Computed values

At the LDA level, cubic BaZrO3 (space group Pm-3m) shows an isotropic shear modulus μ (Hill approximation) of 103.5 GPa, an E_VRH of 259.5 GPa, a second-order elastic constant C11 of 351.3 GPa, a second-order elastic constant C12 of 87.45 GPa, a second-order elastic constant C44 of 87.94 GPa and an isotropic Poisson ratio (VRH) of 0.253. Experimentally, it has a shear modulus of 103 GPa (cubic perovskite), a Young's modulus of 240.5 GPa (polycrystal, 96% dense, 298 K) and a Poisson's ratio of 0.237 (polycrystal, 96% dense, 298 K).
At the MACE-MPA-0 (machine-learned potential) level, BaTa2O6 (space group C2/m) shows an isotropic shear modulus μ (Hill approximation) of 43.86 GPa, an E_VRH of 112.5 GPa, an isotropic Poisson ratio (VRH) of 0.282, a v_L (polycrystal) of 4.612 km s⁻¹, a S-wave velocity of the polycrystalline material of 2.539 km s⁻¹ and a Debye temperature from elastic constants of 333.4 K.
According to r²SCAN, wurtzite CdSe (space group P63mc) has an isotropic shear modulus μ (Hill approximation) of 14.82 GPa, an E_VRH of 40.60 GPa, a second-order elastic constant C11 of 72.63 GPa, a second-order elastic constant C12 of 44.59 GPa, a second-order elastic constant C13 of 37.63 GPa and a second-order elastic constant C33 of 82.22 GPa. Experiment gives it a shear modulus of 15.3 GPa, a Young's modulus of 50 GPa, a C11 of 74 GPa (hexagonal, class 6mm), a C12 of 45.2 GPa (hexagonal, point group 6mm, single crystal), a C13 of 39.26 GPa (single crystal, 298 K) and a C33 of 83.55 GPa (hexagonal, single crystal, 298 K).
At the MACE-MPA-0 (machine-learned potential) level, Ir4As4Te3Se (space group R3) shows an isotropic shear modulus μ (Hill approximation) of 80.18 GPa, an E_VRH of 201.3 GPa, a maximum zone-centre phonon frequency ω_max of the modelled cell of 239.5 cm-1, an energy relative to the composition-weighted average of IrAsTe and IrAsSe in their P213 forms of 12.88 meV per atom, an isotropic Poisson ratio (VRH) of 0.255 and a v_L (polycrystal) of 4.781 km s⁻¹.
At the PET-OMat-S (machine-learned potential) level, Nb4Ru5Co (space group C2/m) shows an isotropic shear modulus μ (Hill approximation) of 87.90 GPa, an E_VRH of 234.4 GPa, an isotropic Poisson ratio (VRH) of 0.333, a v_L (polycrystal) of 5.896 km s⁻¹, a S-wave velocity of the polycrystalline material of 2.949 km s⁻¹ and a Debye temperature from elastic constants of 396.1 K.
According to PBEsol, Y2S2Te (space group Immm) (remark: doubtful: it relaxed to a cell whose proportions differ from the given one's by over 8%) has an isotropic shear modulus μ (Hill approximation) of 23.30 GPa, an E_VRH of 60.44 GPa, an isotropic Poisson ratio (VRH) of 0.297, a v_L (polycrystal) of 4.376 km s⁻¹, a S-wave velocity of the polycrystalline material of 2.352 km s⁻¹ and a Debye temperature from elastic constants of 254.1 K.
According to PET-MAD-S 1.6 (machine-learned potential), rock-salt CaSe has an isotropic shear modulus μ (Hill approximation) of 34.92 GPa, an E_VRH of 85.35 GPa, a second-order elastic constant C11 of 112.8 GPa, a second-order elastic constant C12 of 20.33 GPa, a second-order elastic constant C44 of 28.91 GPa and an isotropic Poisson ratio (VRH) of 0.222.
At the PET-MAD-S 1.6 (machine-learned potential) level, HfRh2Al5 (space group I4/mmm) shows an isotropic shear modulus μ (Hill approximation) of 80.62 GPa, an E_VRH of 199.9 GPa, a second-order elastic constant C11 of 240.1 GPa, a second-order elastic constant C12 of 70.96 GPa, a second-order elastic constant C13 of 79.20 GPa and a second-order elastic constant C33 of 214.9 GPa.